{"compound": "ScIn₃C₃", "space_group": "P6₃/mmc, hexagonal", "method": "SCAN+rVV10", "effective mass of electrons [mₑ]": 0.10}
{"compound": "Pt₄Cu₃AgAs₈", "space_group": "P3̄m1, trigonal", "method": "DFT-PBEsol", "DOS near E_F (about ±0.4 eV) [states/eV per atom]": 0.408}
{"compound": "C₁₆H₂₄Cl₂N₂O₄", "space_group": "P1̄, triclinic", "system": "biaxial ε_∥ = -1%, (001) plane", "method": "PET-OMAD-S+D3(BJ) (machine-learned potential)", "volume [A^3/atom]": 8.2, "measured": "unstrained C16H24Cl2N2O4 (P-1): volume = 8.71 Å³/atom (100 K, diffraction)"}
{"compound": "lithium orthotantalate", "space_group": "Pmn2₁, orthorhombic", "method": "DFT-HSE06", "calculated VBM–CBM gap [eV]": 7.03, "measured": "Li3TaO4 (alloy, Fm-3m): band gap = 4.65 eV"}
{"compound": "Ti₃FeRh₂", "space_group": "P4/mmm, tetragonal", "method": "DFT-r2SCAN", "volume [A^3/atom]": 14.1}
{"compound": "Os₄Rh₅", "space_group": "I4/mmm, tetragonal", "system": "cell parameters taken from Os₄Pt₅", "method": "r2SCAN+rVV10", "DOS near E_F (about ±0.2 eV) [states/eV per atom]": 0.839}
{"compound": "Cu2O", "space_group": "P42/mnm", "method": "DFT (LDA)", "volume [A^3/atom]": 10.6, "measured": "Cu2O (Pn-3m): volume = 12.97 Å³/atom (diffraction)"}
{"compound": "C14 NbCo₂", "space_group": "P6₃/mmc, hexagonal", "method": "DFT-PBEsol", "volume [A^3/atom]": 12.2, "measured": "NbCo2 (Fd-3m): volume = 12.95 Å³/atom (diffraction)"}